compound, space group, system, method, result, lab value
CsCdIrCl6, P312, on the lattice of CsMgIrCl6, SevenNet-l3i5+D3(BJ) (machine-learned potential), elastic tensor component C11 38.41 GPa; elastic tensor component C12 25.75 GPa; elastic tensor component C13 20.74 GPa; elastic tensor component C33 34.02 GPa; elastic tensor component C44 3.74 GPa, -
V2SiGe, Pmmm, -, PBEsol, E_f -0.26 eV per atom, -
VMnIrRh, No. 47, +3% biaxial strain in the (001) plane, LDA, net spin moment 0.32 μ_B/atom, -
RbFeF6, R-3m, spins 120° spiral, PBEsol, largest local spin magnetic moment μ_spin 2.296 μB; ΔE vs. the FM-start solution -3.370 meV per Fe atom, -
Mg2BeZn2Te5, No. 119, -, PET-OMAD-S (machine-learned potential), volume 28.7 Å3/atom, -
Ta3CrW2C3, No. 156, -, LDA, density of states within about 0.2 eV of the Fermi energy 0.408 states/eV per atom, -
MoCuAl2, No. 123, -1.2% biaxial strain in the (100) plane, rSCAN, density of states within about 0.2 eV of the Fermi energy 0.616 states/eV per atom; average Fermi velocity 3.434 10⁵ m/s; strain energy 2.546 meV atom⁻¹; average in-plane stress (tensile positive) -2.509 GPa, -
hexagonal Ni3In, -, -, r2SCAN, net spin moment 0.21 μ_B/atom, -
lanthanum ferrite, No. 167, spins parallel, SOGGA, net spin moment 0.59 μ_B/atom, "LaFeO3 (orthorhombic perovskite, Pnma): saturation moment per atom 0.0088 μB (single crystal, in a saturating field, weak ferromagnetic moment of canted antiferromagnet)"
Hg3RbK2Bi2, P3m1, -, PBEsol, E_f -0.22 eV per atom, -
Fe6BSi2, No. 189, -, SOGGA, net spin moment 1.33 μ_B/atom, -
HgVS2, No. 26, no spin, rVV10, volume 20.4 Å3/atom, -
cubic perovskite SrNbO3, -, -, TM, volume 13.2 Å3/atom, SrNbO3 (Pnma): volume 13.07 Å³/atom (diffraction)
Rb2AgCuTe2, No. 187, -, SevenNet-0 (machine-learned potential), bulk modulus B 22 GPa, -
Sc4Ag2MgAl, R-3m, -, HSE06, density of states within about 0.2 eV of the Fermi energy 0.467 states/eV per atom, -
KIn3As2Se2, No. 115, -, HSE06, calculated energy band gap 1.09 eV, -
Mn7Ga, No. 139, -, PBEsol, bulk modulus B 239 GPa, -
Ag9Li, No. 83, -, r2SCAN, calculated energy band gap 0.00 eV, -
VPd5, No. 65, -2.4% biaxial strain in the (100) plane, PET-OMat-S (machine-learned potential), volume 14.6 Å3/atom, -
V2GaC, No. 166, -, HSE06, calculated energy band gap 0.00 eV, -
germanium diselenide, No. 60, -, rSCAN, volume 24.6 Å3/atom, -
eta-AuSn4, Ccce, +2% uniaxial strain along [010], WC, density of states within about 0.2 eV of the Fermi energy 0.454 states/eV per atom, -
MnFe4Pt3Pd4, No. 47, on the lattice of MnFe4Pt3Ni4, PBEsol, polycrystalline longitudinal sound velocity 5.954 km/s; isotropic aggregate VS 3.030 km/s; elastic-constant Debye temperature TD 439.5 K, -
RuInS4, No. 14, -, r2SCAN, volume 18.6 Å3/atom, -